compound  space group  method  volume per atom [A^3/atom]  expt.
Lu2MgZrO6  Cmc21  HSE06  12.1  -
MgIn2Se4  I-4  r²SCAN+rVV10  28.1  -
Sr2MnScO6  Fm-3m  r2SCAN  12.1  -
Ca2Fe3O8  C2/m  r2SCAN  11.8  -
PtZnGa  P42/mmc  r2SCAN  17.2  -
Pb4SnTe5  R-3m  r²SCAN+rVV10  33.7  -
LiMnRhAs  F-43m  r2SCAN  13.7  -
Mg2C3  Fdd2  r²SCAN+rVV10  12.2  -
V3Ru2Ir4Ga3  Imm2  r2SCAN  13.8  -
CrSi2-type WAl2  -  r2SCAN  15.2  -
cubic Rb2PtI6  -  PBE  42.8  volume 39.20 Å³/atom (diffraction)
Cs2CuSbBr6  P3m1  HSEsol  36.7  -